Computed values

Task: estimate the HSE06 result for a Si atom occupying a Te lattice site in O2Te [P2_12_12_1, No. 19] (1/8 substitution).
Answer: calculated largest energy gap near the Fermi level 4.217 eV and calculated HOMO-LUMO energy gap ΔEHL 4.217 eV
Experiment gives O2Te (P41212) an optical gap of 3.69 eV (from a Tauc plot for an indirect gap, at room temperature, by diffuse reflectance, on a powder).

Task: estimate the r2SCAN+D3(BJ)-ATM result for a neutral Ru vacancy in Nb2RuPd5 [Pbam] (32-atom cell).
Answer: DOS within ~0.4 eV of EF 0.703 states/eV per atom

Q: What does OFR2 give for Ta2CN [P-6m2] (remark: doubtful: it includes the strain energy of another functional's geometry)?
A: The formation energy from the elements is -0.9 eV atom⁻¹.

Task: estimate the TM result for Al16Ir7Ti6 [Fm-3m, No. 225].
Answer: DOS within ~0.4 eV of EF 0.556 states/eV per atom